First-principles data

## Ca3 O1 Si1 (#62)
r2SCAN meta-GGA results
volume: 20.9 Å³ per atom
experimental value: volume = 20.98 Å³/atom (diffraction)